tetragonal Ti₃WAu₂ in P4/mmm, no. 123
functional: WC
density of electronic states g(E) within roughly 0.2 eV on either side of the Fermi level: 0.990 states/eV per atom
spin polarization near the Fermi level: 6.31 %

monoclinic CsAg₂TlCl₄ in P2/m, no. 10
functional: GGA-PBEsol
lowest optical-branch frequency at the BZ center (negative for an imaginary mode): 18.44 1/cm
orientationally averaged electronic relative permittivity εr,∞: 4.467
static refractive index n(0) averaged over directions: 2.114

rhombohedral SrPdPt₃Ag in R3m, no. 160
functional: r²SCAN
ΔEf: -0.5 eV/atom

orthorhombic GaAlB₂P₄ in Amm2, no. 38
functional: r²SCAN
volume: 16 Å^3/atom

TlIn3H4O4 in P1
functional: r2SCAN+D3(BJ)
volume: 15 Å^3/atom

tetragonal Hg₂Mg₂Se₃Te in P4̄m2, no. 115, ε_biax = +1.6% in the (100) plane
functional: HSE
remark: without LO-TO splitting
highest optical phonon frequency at Γ: 292 1/cm

rhombohedral AgZn₂Ga in R3m, no. 160
functional: GGA-PBEsol
volume: 16 Å^3/atom

CsNa2RhCl6 in R-3, at 6 GPa
functional: PET-MAD-S 1.6 (machine-learned potential)
volume: 23 Å^3/atom

rhombohedral YZnPO in R3̄m, no. 166, strained +2.25% in shear between [11̄00] and [112̄0]
functional: HSE
avg. NN distance rNN: 2.299 Å
minimum distance from P to its nearest neighbors: 2.363 Å
largest P–ligand distance in the first coordination shell: 2.564 Å

chalcopyrite AGS, uniaxially strained by +0.75% along [001]
functional: GGA-PBEsol
remark: without LO-TO splitting
highest optical phonon frequency at Γ: 351 1/cm
expt.: unstrained AgGaS2 (I-42d): highest zone-centre phonon 368.3 cm⁻¹ (E(TO) mode)

tetragonal FeCo₂Sb in I4/mmm, no. 139, ε_biax = -1.5% in the (001) plane
functional: CHGNet 0.3.0 (machine-learned potential)
volume: 13 Å^3/atom

Li2TlNO4 in I-42m
functional: GGA-PBEsol
remark: doubtful: the cell is unstable against strain in DFT
c11: 100.5 GPa
c12: 80.22 GPa
c13: 42.11 GPa
c33: 117.6 GPa
c44: -8.96 GPa

orthorhombic VAl in Cmmm, no. 65
functional: r2SCAN-L
volume: 14 Å^3/atom

tetragonal Fe₂PtPd in P4/mmm, no. 123, (001)-plane biaxial strain: +2.4%, cell clamped out of plane
functional: r²SCAN
lowest optical-branch frequency at the BZ center (negative for an imaginary mode): 96.96 1/cm

PbSnSSe in R3m, +1.6% biaxial strain in the (0001) plane
functional: PBE0-1/3
E_strain: 0.611 meV per atom
avg. in-plane stress (+ = tension): 1.221 GPa

tetragonal Mn₂GeTe₄ in I4̄2m, no. 121
functional: DFT-LDA
net magnetic moment μ: 0.0 μB per atom

tetragonal NaVNiAs₂ in I4̄m2, no. 119
functional: N12
density of electronic states g(E) within roughly 0.2 eV on either side of the Fermi level: 0.494 states/eV per atom

trigonal HfPtSSe₃ in P3m1, no. 156, under 6 GPa
functional: DFT-LDA
density of electronic states g(E) within roughly 0.2 eV on either side of the Fermi level: 0.183 states/eV per atom

trigonal VSiGe in P3₂12, no. 153
functional: HSE
volume: 13 Å^3/atom

rhombohedral Cd₂Hg₂ZnS₅ in R3m, no. 160, ε_biax = -0.75% in the (0001) plane
functional: r2SCAN+D4
volume: 24 Å^3/atom

rhombohedral ordered Sn₀.₂Ge₀.₁Si₀.₇ in R3m, no. 160
functional: SCAN+rVV10
remark: doubtful: it includes the strain energy of another functional's geometry
ΔEf: 0.1 eV/atom

monoclinic La₃BiS₃ in C2/m, no. 12
functional: r2SCAN+D3(BJ)-ATM
directional harmonic mean hole mass ⟨1/mh*⟩⁻¹: 0.419 m_0

hexagonal CrNiP in P6̄2m, no. 189
functional: rMS-RPBEl
density of electronic states g(E) within roughly 0.4 eV on either side of the Fermi level: 0.510 states/eV per atom
spin polarization near the Fermi level: 35.66 %
highest spin magnetic moment among all atomic sites: 2.950 Bohr magnetons

orthorhombic Ti₂WAl₅ in Pmm2, no. 25
functional: r2SCAN+rVV10
ΔEf: -0.3 eV/atom

chalcopyrite ZGP in I4̄2d, no. 122, ε_biax = +0.5% in the (110) plane
functional: rSCAN
calculated electronic band gap: 1.5 eV
expt.: unstrained ZnGeP2 (I-42d): band gap 2.0 eV (single crystal, absorption edge and electroreflectance)

SrPb5Te6 in C2/m
functional: PET-OMat-S (machine-learned potential)
remark: without LO-TO splitting
highest optical phonon frequency at Γ: 115 1/cm

tetragonal Ga₄As₂BiP in I4̄, no. 82
functional: HSE12s
calculated electronic band gap: 0.8 eV

trigonal LaSc₂LuO₆ in P3m1, no. 156
functional: HSE
calculated electronic band gap: 5.1 eV

rhombohedral ZrTeH₂ in R3m, no. 160
functional: GGA-PBEsol
GH: 60.90 GPa
Young's modulus E in the Hill approximation: 150.3 GPa
c11: 207.9 GPa
c12: 49.49 GPa
c13: 33.30 GPa
c33: 200.9 GPa

tetragonal CaZn₂WAs₄ in I4̄2m, no. 121
functional: HISS
volume: 25 Å^3/atom

rhombohedral silver indium diselenide in R3̄m, no. 166, ε_biax = +0.75% in the (112̄0) plane
functional: r²SCAN
volume: 23 Å^3/atom
expt.: unstrained AgInSe2 (I-42d): volume 27.27 Å³/atom (diffraction)

tetragonal ordered SrS₀.₂Se₀.₈ in I4/mmm, no. 139
functional: MACE-MPA-0 (machine-learned potential)
ΔEf: -2.1 eV/atom